Computed values

According to MACE-MPA-0 (machine-learned potential), NaLi₃Sb₂Nb₂O₁₂ (R3, No. 146) has a V/N of 11.3 Å³ per atom.

According to DFT (PBEsol), LiGaS2 (P3m1) has a V/N of 20.0 Å³ per atom. Experiment gives LiGaS2 (Pna21) a volume of 20.01 Å³/atom (diffraction).

According to r2SCAN meta-GGA, AlIn (P4/mmm, No. 123) has a V/N of 21.3 Å³ per atom.

According to PET-MAD-S 1.6 (machine-learned potential), CuPt-ordered In₂AsSb has a V/N of 31.6 Å³ per atom.

According to PBE+D3(BJ), TiPd2Te4Se2 (P3m1) has a V/N of 23.0 Å³ per atom.

At the DFT (PBE) level, MgCdZn₄O₆ (Cm, No. 8) shows a V/N of 13.0 Å³ per atom.

According to PET-MAD-S 1.6 (machine-learned potential), PtIr₂Au₃ (P4mm, No. 99) has a V/N of 16.1 Å³ per atom.

At the MACE-MPA-0 (machine-learned potential) level, In₂AlGaO₆ (R3, No. 146) shows a V/N of 11.0 Å³ per atom.

According to r2SCAN meta-GGA, rutile HfO₂ has a V/N of 12.4 Å³ per atom. In the lab, HfO2 (P21/c) shows a volume of 11.53 Å³/atom (diffraction).

At the r2SCAN meta-GGA level, In₂Al₅AsSb₃P₃ (Cm, No. 8) shows a V/N of 25.7 Å³ per atom.

At the DFT (PBE) level, h-MgO (P63/mmc) shows a V/N of 11.3 Å³ per atom. Experimentally, MgO (Fm-3m) has a volume of 9.35 Å³/atom (300 K, diffraction).

According to DFT (PBEsol), Sc₃In₅BAl₃N₁₂ (P31m, No. 157) has a V/N of 12.8 Å³ per atom.